Computed values

PBEsol run on Ag2LaCaAs2 [P-3m1], lattice fixed to that of CaLaPd2As2 finished: electron-phonon resistivity at 300 K = 70 μΩ·cm
vdW-DF3-opt1 run on ScK2RbCl6 [R-3], uniaxially strained by +1% along [11-20] finished: theoretical minimum direct band gap = 4.174 eV
r²SCAN run on Zn2Sr3O5 [Immm] finished: frequency of the highest optical mode at Γ in the computed cell = 528.2 cm^-1
MS0 run on BaSrAu2Si4P6 [Pm] finished: orientationally averaged effective hole mass (harmonic average) = 0.452 m_e
r2SCAN+SOC run on Nb2TaC2 [Immm] finished: formation energy = -0.7 eV/atom
r²SCAN run on AlNiGe [F-43m], at p = 8 GPa finished: electronic density of states near the Fermi level (within about 0.2 eV) = 0.315 states/eV per atom, avg. Fermi velocity vF = 9.441 10⁵ m/s
LDA run on GaMnSi [I4/mmm], biaxial ε∥ = +2%, (001) plane finished: electronic density of states near the Fermi level (within about 0.2 eV) = 0.569 states/eV per atom, elastic strain energy = 9.260 meV per atom, average in-plane stress (tensile positive) = 5.855 GPa
PBEsol run on Cu2Pt2AsPS4 [Cm], at p = 12 GPa finished: softest optical mode frequency at q = 0 (negative if unstable) = 81.25 cm^-1
MACE-MPA-0 (machine-learned potential) run on GaPtCa2O6 [R-3] finished: formation energy = -2.0 eV/atom
HSE06 run on Pb2SeTe [R-3m], biaxial ε∥ = -1.5%, (0001) plane finished: theoretical minimum direct band gap = 0.923 eV, elastic strain energy = 3.179 meV per atom, average in-plane stress (tensile positive) = -1.080 GPa [experiment: unstrained PbSe0.5Te0.5 (alloy, Fm-3m): band gap = 0.3 eV (300 K, optical gap)]
MACE-MPA-0 (machine-learned potential) run on Zn7Se6Te [R3m] finished: VRH shear modulus G = 24.20 GPa, VRH-averaged elastic modulus E = 63.13 GPa, elastic stiffness coefficient c11 = 92.48 GPa, elastic stiffness coefficient c12 = 37.13 GPa, elastic stiffness coefficient c13 = 30.76 GPa, elastic stiffness coefficient c33 = 102.2 GPa
rev-vdW-DF2 run on HfZnO3 [R3c] (remark: doubtful: it includes the strain energy of another functional's geometry) finished: formation energy = -2.8 eV/atom